Formula; Space group; Case; Theory; Calculated minimum direct band gap [eV]; expt.
trigonal Cd₂AsCl; No. 156; -; PBEsol0; 0.680; -
trigonal WMoS₂Se₂; No. 156; in the unit cell of WCrS₂Se₂; LDA; 1.562; WMoS2Se2 (alloy, P63/mmc): optical gap 1.74 eV (nanostructure, UV-Vis absorbance)
tetragonal CdSnO₂; No. 99; -; r2SCAN+rVV10; 1.207; -
Al2PSb; P-4m2; -; GW (G0W0 from PBE); 1.287; -